When O2Si (I4/m, no. 87) (lattice fixed to that of GeO2) is calculated with WC, the calculated min. direct gap is 3.968 eV. In the lab, unstrained O2Si (P42/mnm) shows an optical gap of 8.75 eV (single crystal, 290 K, optical absorption threshold).
When IrSbTe (P2_13, no. 198) (+1% biaxial strain parallel to (111)) is calculated with r²SCANh, the calculated min. direct gap is 1.790 eV.
When Ga3Al3P4N2 (P3m1) (-1.2% biaxial strain in the (11-20) plane) is calculated with HSE, the calculated min. direct gap is 0.633 eV, the strain energy is 3.609 meV per atom and the mean in-plane stress σ_∥ (positive = tensile) is -2.890 GPa.
When Cd2SSe (P3m1) (+3.38% shear strain between [11-20] and [1-100]) is calculated with HSE06@PBE, the calculated min. direct gap is 1.433 eV.